Computed values

| compound | space group | case | method | estimated Stokes shift of the Ce³⁺ emission [eV] | estimated FWHM of each of the two Ce³⁺ emission bands at 300 K [meV] |
|---|---|---|---|---|---|
| Li3YI6 | C2 | - | an estimate of Ce³⁺'s light (r2SCAN+U ΔSCF and a learned potential's force constants) | 0.08 | 108 |
| Li4Sr2CaGe2N6 | Cm | site: Sr | an estimate of Ce³⁺'s light (PBEsol ΔSCF and a learned potential's force constants) | 0.22 | 196 |